Computed values

Compound & Space group & Functional & Elastic constant C33 [GPa] & Elastic constant C44 [GPa] & Elastic constant C66 [GPa] & measured \\
\hline
Ni & Fm-3m & r2SCANh & 316 & 133 & 133 & C44 124.7 GPa (fcc) \\
scheelite HfGeO$_4$ & - & r2SCAN & 341 & 84.1 & 114 & - \\
Cl5 K1 Pb2 & P2$_1$/c, no. 14 & LAK & 40.3 & 12.5 & 14.5 & - \\
zinc-blende InP & F-43m & LAK & 97.9 & 47.4 & 47.4 & C44 46 GPa \\
rock-salt EuO & - & PBE+D3 & 222 & 55.9 & 55.9 & C44 54.2 GPa (78 K) \\
rock-salt YbS & - & vdW-DF2 & 134 & 35.0 & 35.0 & - \\
Ca$_3$Fe$_2$Si$_3$O$_{12}$ garnet & - & revPBE & 224 & 68.4 & 68.4 & C44 85 GPa (andradite, garnet, single crystal, 298 K, 96 mol% andradite) \\
cubic SrCl$_2$ & - & SCAN & 81.1 & 14.3 & 14.3 & C44 9.45 GPa (fluorite, single crystal, 300 K, ultrasonic) \\
filled skutterudite LaRu$_4$P$_{12}$ & - & HSE06+D3 & 357 & 123 & 123 & - \\
alpha-Bi$_2$Se$_3$ & - & optB88-vdW & 36.5 & 20.6 & 28.5 & - \\
alpha-BeH2 & Ibam & LAK & 91.0 & 32.8 & 23.2 & - \\
Na1 O6 Si2 V1 & C2/c, no. 15 & r2SCAN+U & 289 & 69.4 & 99.4 & - \\
zincite (ZnO) & - & HSEsol & 232 & 42.6 & 45.4 & C33 211 GPa, C44 42.47 GPa (hexagonal, single crystal, 298 K), C66 44.6 GPa (wurtzite) \\
fcc Pt & - & LDA & 380 & 76.7 & 76.7 & C44 76 GPa (fcc) \\
B12 Zr1 & Fm$\bar{3}$m, no. 225 & PBEsol & 442 & 258 & 258 & C44 265 GPa (low-temperature measurement) \\
Na3Li(SO4)2·6H2O & R3c & PBE0 & 53.7 & 13.8 & 16.0 & - \\
B6 La1 & Pm$\bar{3}$m, no. 221 & revPBE & 458 & 85.0 & 85.0 & C44 90.1 GPa (single crystal, 300 K, sound velocity) \\
CuAl2-type Zr$_2$Ni & - & PBE & 159 & 23.5 & 7.4 & C33 144.8 GPa (single crystal, 293 K), C44 24 GPa (CuAl2 (C16) type), C66 9.66 GPa (single crystal, 293 K) \\
Cr$_2$GeC MAX phase & - & r2SCAN0 & 298 & 114 & 86.8 & - \\
B2 TmZn & - & r2SCANh & 110 & 59.9 & 59.9 & C44 52.2 GPa (300 K) \\
zinc-blende HgSe & - & vdW-DF2 & 39.2 & 15.4 & 15.4 & C44 22.7 GPa (ultrasonic wave velocities) \\
wolframite InTaO4 & P2/c & LDA & 308 & 76.8 & 80.0 & - \\
Ti$_3$GeC$_2$ MAX phase & - & RPBE & 308 & 122 & 126 & - \\
neighborite (NaMgF$_3$) & - & AM05 & 117 & 38.5 & 42.4 & - \\